DFT results

optB86b-vdW predicts that Zn₂PbSn (Pm) (+1% biaxial strain in the (001) plane) has a DOS within ~0.2 eV of EF of 0.395 states/eV per atom, an average Fermi velocity of 11.19 10⁵ m/s, an elastic strain energy of 1.110 meV/atom and a ⟨σ∥⟩ (tension positive) of 0.767 GPa.
DFT-PBEsol gives Gd₂AuSn₄ (P4̄m2) (+2.4% uniaxial strain along [100]) a theoretical electronic band gap of 0.0 eV.
DFT-PBEsol predicts that TiNbW₂Co₈ (P3m1) (+0.75% biaxial strain in the (11-20) plane) has a DOS within ~0.4 eV of EF of 1.490 states/eV per atom, a spin polarization near EF of -3.03 %, a largest local magnetic moment (spin contribution) of 0.402 μB, an elastic strain energy of 1.905 meV/atom and a ⟨σ∥⟩ (tension positive) of 3.674 GPa.
DFT-r2SCAN predicts that HfMoSi2C4 (P3m1) (-2% biaxial strain in the (0001) plane) has a volume of 12 Å3/atom.
RPBE gives a sheet of BiSbSe₂Te an electron affinity of 4.3 eV.
MACE-MPA-0+D3(BJ) (machine-learned potential) predicts that tetragonal barium titanium oxide (+1% biaxial strain in the (110) plane) has a minimum optical phonon frequency ω_min at the Γ point (imaginary modes negative) of -156.3 cm^-1.
DFT-PBEsol predicts that Nb₃Mo₃C₂N₄ (P3̄m1) has a minimum optical phonon frequency ω_min at the Γ point (imaginary modes negative) of 96.48 cm^-1.
DFT-PBE predicts that ordered BaZr₀.₅Ti₀.₅O₃ (P4/mmm) (+1% biaxial strain in the (001) plane) has an elastic strain energy of 2.638 meV/atom and a ⟨σ∥⟩ (tension positive) of 3.055 GPa.
vdW-DF2 gives Mg₄Zn₃O₇ (R3̄m) (R-3m order with 43% unlike pairs) a hole effective mass (harmonic mean over directions) of 1.208 m₀.
GFN1-xTB (tight binding) predicts that bct tin (I4/mmm) (remark: doubtful: it relaxed to a cell whose proportions differ from the given one's by over 8%) has a volume of 20 Å3/atom. As measured, it has a volume of 29.51 Å³/atom (diffraction).
rSCAN predicts that ordered Sn₀.₂₅Ge₀.₅Si₀.₂₅O₂ (Pm) (-4.5% uniaxial strain along [010]) has a hole effective mass (harmonic mean over directions) of 1.405 m₀.
DFT-PBE predicts that NbWTe₄ (P6̄m2) (remark: doubtful: it includes the strain energy of another functional's geometry) has a formation energy of -0.2 eV per atom.